Computed values

PBE run on Si7Ge6Sn (Cm) finished: lattice constant a = 6.944 Å, lattice constant b = 4.009 Å, lattice constant c = 23.06 Å
LDA run on TiTaSi4 (P2_1/m), (010)-oriented surface, 3.6-Å-thick slab finished: calculated band gap = 0.00 eV
PBEsol run on Mo2SiGe3 (Pmc21) finished: lattice constant a = 3.415 Å, lattice constant b = 8.486 Å, lattice constant c = 6.247 Å
HSE06 run on Au2SO4 (Fddd), two-dimensional (2D) nanosheet, 1 monolayer finished: electron affinity = 3.35 eV
PBE run on ordered Si0.5Ge0.5C (P4/mmm) (remark: doubtful) finished: energy of mixing from GeC and SiC in the Fm-3m structure = 77.33 meV/atom
HSE06 run on 3C-SiC (F-43m), (110) surface, 10.8 Å film, hydrogen-capped finished: calculated smallest direct gap = 2.849 eV; vs lab value: bulk SiC (3C, F-43m): smallest direct gap = 5.8 eV (X5v-X1c critical point transition, assigned with band calculation, reflectivity)
HSE06@PBE run on 1T-HfS2 (P-3m1), sheet, 2 layers finished: calculated band gap = 2.05 eV; vs lab value: bulk HfS2 (1T layered, P-3m1): band gap = 2.0 eV
PET-OMAD-S (machine-learned potential) run on HfMoN2 (P-6m2), (11-20)-oriented surface, 7.4-Å-thick slab finished: surface energy = 1.70 J/m2
TPSS run on SnGeSi4O12 (C2) (remark: doubtful) finished: hole mass (harmonic mean over directions) = 3.158 m_e
PBEsol run on zinc-blende ScN, neutral Li interstitial (Li_i), 32-atom host supercell, N-rich regime finished: formation energy = 0.24 eV
PBE run on delta-MoN (P6_3mc), neutral Mo monovacancy (V_Mo) (site 1 of 2), 32-atom simulation cell finished: density of states within about 0.4 eV of the Fermi level = 0.439 states/eV per atom
WC run on ordered Mg0.5Zn0.5O (R-3m), substitutional N impurity at the O site (N_O), substituted fraction x = 1/14 (remark: doubtful: it includes the strain energy of another functional's geometry) finished: substitution energy = 4.91 eV
PBEsol run on YNbO4 (P2/c) finished: lattice constant a = 5.090 Å, lattice constant b = 5.395 Å, lattice constant c = 5.281 Å, density = 5.662 g/cm³, mean distance to the nearest neighbour = 1.967 Å, β of the conventional cell = 96.10 °; vs lab value: YNbO4 (β-fergusonite, C2/c): density = 5.57 g/cm³ (calculated from cell)
PBEsol run on TiCrP (P-62m), (10-10)-oriented surface, 5.5-Å-thick slab (remark: doubtful) finished: density of states within about 0.2 eV of the Fermi level = 0.906 states/eV per atom
HSE06 run on CdCl2 (Pnnm), (001)-oriented surface, 3.9-Å-thick slab finished: calculated band gap = 4.68 eV; vs lab value: bulk CdCl2 (R-3m): band gap = 6.4 eV (single crystal, near-normal-incidence reflectance)
PBE run on B27 TiSi, (001)-oriented surface, 5.0-Å-thick slab finished: work function = 4.30 eV
r2SCAN run on δ-AuSn (P6_3/mmc), (10-10)-oriented surface, 18.8-Å-thick slab (remark: doubtful) finished: density of states within about 0.2 eV of the Fermi level = 0.343 states/eV per atom
HSE06+D3(BJ) run on Na3BiSe4 (I-43m), Sb substituting for Bi, 1 in 4 finished: calculated widest gap near the Fermi level = 1.173 eV, calculated gap between filled and empty levels = 1.000 eV
PBEsol run on Ga2Al2Bi3As (Fmm2) finished: formation energy = -0.02 eV/atom
PBEsol run on Au, slab cut parallel to the (311) plane, roughly 12 Å in thickness, outermost Au sites occupied by Al finished: work function = 4.70 eV
PBEsol run on C5Si (P3m1), substitutional N impurity at the C site (N_C) (site 5 of 5), +0.75% (0001) biaxial strain ({111} of the parent cubic lattice), 1 out of 45 replaced finished: calculated widest gap near the Fermi level = 0.678 eV, calculated gap between filled and empty levels = 0.000 eV
PBEsol run on CoCu2 (Fm-3m), substitutional Ru impurity at the Co site (Ru_Co), dopant: Ru, 25% finished: density of states within about 0.4 eV of the Fermi level = 1.237 states/eV per atom, spin polarisation near the Fermi level = -65.20 %, net spin moment of the cell = 6.031 μB, largest spin moment on one atom = 1.450 μB
PBE+D3(BJ) run on Hf2Se3Te (P3m1), P substituting for Se (site 3 of 3), 1 in 12 finished: density of states within about 0.4 eV of the Fermi level = 0.218 states/eV per atom
rev-vdW-DF2 run on BN (P-6m2), two-dimensional (2D) nanosheet, 2 monolayers (remark: doubtful) finished: mean electron effective mass = 0.95 m_e
r2SCAN run on ordered Sc0.75Al0.25N (C2/m), (010)-oriented surface, 6.2-Å-thick slab finished: ionization energy = 3.60 eV
SevenNet-l3i5+D3(BJ) (machine-learned potential) run on wurtzite InN, (10-10)-oriented surface, 9.3-Å-thick slab finished: surface energy = 1.45 J/m2
PBE run on ordered CdAl0.5In1.5O4 (R-3m) finished: volume = 13.5 Å³/atom
LDA run on IrAl3 (P6_3/mmc), (11-20)-oriented surface, 8.6-Å-thick slab finished: calculated band gap = 0.00 eV
GFN1-xTB (tight binding) run on ordered Mo0.5W0.5S1.5Se0.5 (P3m1), neutral Mo monovacancy (V_Mo) (next to 3 S and 3 Se), 36-atom simulation cell finished: calculated gap between filled and empty levels = 0.000 eV
PET-OMat-S (machine-learned potential) run on oP10-CrB4, (010)-oriented surface, 10.9-Å-thick slab finished: surface energy = 4.04 J/m2
r2SCAN run on IrPt (Pmmn), (010)-oriented surface, 9.6-Å-thick slab finished: density of states within about 0.2 eV of the Fermi level = 1.424 states/eV per atom
PBE run on Nb2V2CN3 (Cm), (010)-oriented surface, 6.1-Å-thick slab finished: calculated band gap = 0.00 eV